DFT results

PBEsol gives Ca2ScBiO6 in R-3 (remark: doubtful) a me* of 0.82 m0.

PET-OMAD-S+D3(BJ) (machine-learned potential) predicts that macedonite (lead titanium oxide) (+2% (100) biaxial strain) has a volume of 12.4 Å³ per atom. In the lab, unstrained PbTiO3 (P4mm) shows a volume of 12.63 Å³/atom (diffraction).

PBEsol gives ordered Sc0.25Ga0.25Al0.5N in Cmmm, #65 a lowest optical-branch frequency at the BZ center (negative for an imaginary mode) of 177.4 cm-1.

r2SCAN gives titanium aluminide in Pmma, #51 (remark: without LO-TO splitting) a maximum zone-center phonon frequency (no LO-TO splitting) of 332 cm-1.

MACE-MPA-0 (machine-learned potential) gives AlRh2Ti in Fm-3m, #225 a volume of 14.2 Å³ per atom.

HSE06+D3(BJ) gives ZrSHCl in R3m, #160 a me* of 0.86 m0.

r2SCAN gives V2Co in I4/mcm (on the lattice of Ta2Co) (remark: without LO-TO splitting) a maximum zone-center phonon frequency (no LO-TO splitting) of 263 cm-1.

PBEsol predicts that Al4Nb2Y in I4/mmm, #139 has a second-order elastic constant C33 of 196.6 GPa, a second-order elastic constant C44 of 81.24 GPa, a VRH Poisson's ratio of 0.227, a polycrystalline longitudinal sound velocity of 6.710 km s⁻¹, a polycrystalline shear wave velocity of 3.990 km s⁻¹ and a θD^el of 500.1 K.

LDA gives TiMoN in P4/mmm a volume of 11.5 Å³ per atom.

rev-vdW-DF2 gives Pb3As4 in P-43m, #215 a formation energy from the elements of 0.19 eV per atom.

PBEsol predicts that GaMoB4 in P6/mmm, #191 has a DOS within ~0.2 eV of EF of 0.371 states/eV per atom, an unscreened plasma energy averaged over polarisation directions of 5.836 eV, an intraband plasma frequency ωp (E ∥ ab) of 5.907 eV, a free-carrier plasma energy in the c direction of 5.691 eV, an orientation-averaged ρλ product of 8.987 10⁻¹⁶ Ω m² and a basal-plane ρλ of 8.815 10⁻¹⁶ Ω m².

r2SCAN gives AlKRbF5 in Pmmm, #47 (shear strain of +1.5% between the [010] and [100] directions) an ε(0) of 5.1.

PET-OMAD-S (machine-learned potential) predicts that Ca4Zn in I4/mmm has a G_VRH of 13.56 GPa, an E_VRH of 33.71 GPa, a second-order elastic constant C11 of 45.20 GPa, a second-order elastic constant C12 of 7.61 GPa, a second-order elastic constant C13 of 14.99 GPa and a second-order elastic constant C33 of 31.74 GPa.

rMS-RPBEl gives V4MoSc in F-43m, #216 a formation energy from the elements of 0.15 eV per atom.

PET-OMAD-S (machine-learned potential) predicts that Ga5InAs6 in P31m, #157 (remark: without LO-TO splitting) has a maximum zone-center phonon frequency (no LO-TO splitting) of 260 cm-1.

PET-OMat-S (machine-learned potential) gives BP in R-3m an energy relative to zinc blende of 90.01 meV atom⁻¹.